mBEEF predicts that Ca4Bi2O [No. 139] has an atomic volume of 27.2 Å^3/atom. DFT-PBEsol gives InGa2Sb3 [Cmc21] a transverse sound velocity vt of the polycrystalline aggregate of 2.153 km s⁻¹ and a Debye temperature ΘD from the average sound velocity of 228.5 K. r²SCAN+D3(BJ) predicts that Ge3SeS5 [No. 146] (with the lattice vectors of Pt3SeS5) has a softest optical mode frequency at q = 0 (negative if unstable) of 103.5 cm⁻¹. rVV10 predicts that YZnPS [No. 166] has a C13 of 25.39 GPa, a C33 of 45.08 GPa, a C44 of 14.30 GPa and a νH of 0.282. vdW-DF-cx gives CaH4Se2Br2 [C2/m] a softest optical mode frequency at q = 0 (negative if unstable) of -231.1 cm⁻¹. MACE-MPA-0 (machine-learned potential) predicts that Al3B2P3As2 [No. 160] has an atomic volume of 18.1 Å^3/atom. DFT-PBEsol gives NiAs-type SnCu [No. 194] an atomic volume of 18.3 Å^3/atom. In the lab, it shows a volume of 19.33 Å³/atom (diffraction). N12-SX gives Mg3BN3 [P4/mmm] (-2% biaxial strain in the (001) plane) a calculated direct band gap of 1.879 eV.